rock-salt SrTe in Fm-3m, at 1 GPa | WC | hole conductivity effective mass (directional harmonic mean): 0.323 m_0
rock-salt MgS in Fm-3m | rev-vdW-DF2 | hole conductivity effective mass (directional harmonic mean): 0.500 m_0
Ga2BP3 in P3m1 | DFT-r2SCAN | hole conductivity effective mass (directional harmonic mean): 0.243 m_0
calcite-type lutetium borate | DFT-PBE | hole conductivity effective mass (directional harmonic mean): 1.335 m_0
O3-NaScO2 in No. 166, (0001) plane strained biaxially by -1% | PW91 | hole conductivity effective mass (directional harmonic mean): 0.998 m_0 | energy difference ΔE with respect to the unstrained lattice: 2.586 meV atom⁻¹ | mean in-plane stress σ_∥ (positive = tensile): -3.235 GPa
cassiterite (tin dioxide), under an applied pressure of 6 GPa | PBE+SOC | hole conductivity effective mass (directional harmonic mean): 1.392 m_0
gallium phosphide (GaP) | revPBE | hole conductivity effective mass (directional harmonic mean): 0.222 m_0 [measured: hole mass 0.67 m_e (sphalerite)]
indium phosphide (InP), (111) plane strained biaxially by +2% | DFT-r2SCAN | hole conductivity effective mass (directional harmonic mean): 0.154 m_0 | energy difference ΔE with respect to the unstrained lattice: 8.331 meV atom⁻¹ | mean in-plane stress σ_∥ (positive = tensile): 2.758 GPa [measured: unstrained InP (F-43m): hole mass 0.64 m_e (weighted average)]
Cs2NaYBr6 in No. 225, at the lattice parameters of Cs2NaYCl6 | DFT-PBEsol (remark: doubtful) | hole conductivity effective mass (directional harmonic mean): 1.025 m_0
FeP2 in Pnnm, on the lattice of RuP2 | DFT-PBE (remark: doubtful: the gap is so narrow that the bands may be inverted) | hole conductivity effective mass (directional harmonic mean): 2.386 m_0
berndtite (tin disulfide) in No. 164, (0001) plane strained biaxially by +1% | LDA (VWN) | hole conductivity effective mass (directional harmonic mean): 0.396 m_0
3R-copper aluminum oxide | DFT-PBEsol (remark: doubtful) | hole conductivity effective mass (directional harmonic mean): 2.252 m_0 [measured: hole mass 0.9 m_e (delafossite 3R, single crystal, in the basal plane, 300 K, ARPES)]
B1 sodium bromide, (110) plane strained biaxially by -1% | WC | hole conductivity effective mass (directional harmonic mean): 1.040 m_0
TiNiSi in F-43m, -1.2% uniaxial strain along [001] | TASK | hole conductivity effective mass (directional harmonic mean): 0.893 m_0
matlockite-type BaFCl | PBE+D3 | hole conductivity effective mass (directional harmonic mean): 1.495 m_0
ordered In0.5Ga0.5N in No. 156 | GLLB-SC | hole conductivity effective mass (directional harmonic mean): 0.339 m_0